{"formula": "BiSbTeSe2", "sg": "R3m", "measured": "BiSbTeSe2 (alloy, R-3m): band gap 0.16 eV (300 K, onset of infrared transmittance)", "xc": "PBEsol", "calculated minimum direct energy gap [eV]": 0.37}
{"formula": "bismuth silicon oxide", "sg": "I23", "xc": "revPBE", "calculated minimum direct energy gap [eV]": 2.74}
{"formula": "YCd4O(BO3)3", "sg": "Cm", "case": "with r2SCAN cell and atomic positions", "xc": "G0W0 from PBE", "calculated band gap [eV]": 4.00}
{"formula": "TiOCl", "sg": "Pmmn", "measured": "formation enthalpy -180 kcal/mol (298 K)", "xc": "BLYP", "remark": "it relaxed far from the starting structure", "ΔE_f [eV/atom]": -2.42}
{"formula": "BaSn2S5", "sg": "Pccn", "xc": "r2SCANh", "ΔE_f [eV/atom]": -1.03}
{"formula": "gallium monoarsenide", "measured": "longitudinal speed of sound 5.24 km/s, transverse speed of sound 3.35 km/s (300 K), Debye temperature 360 K (effective value at 300 K)", "xc": "SCAN", "longitudinal sound speed [km s⁻¹]": 5.05, "transverse speed of sound [km s⁻¹]": 2.98, "Debye temperature [K]": 345}
{"formula": "NiWO4", "sg": "P2/c", "measured": "a = 4.6, b = 5.666, c = 4.912 Å (powder X-ray diffraction, on the paper's own axes)", "xc": "vdW-DF3-opt2", "cell parameter a [Å]": 4.548, "b [Å]": 5.657, "c [Å]": 4.920, "beta [°]": 89.88}
{"formula": "spinel Yb2CdS4", "measured": "a = 11.055 Å (experimental value from ICSD)", "xc": "B3LYP", "cell parameter a [Å]": 11.263}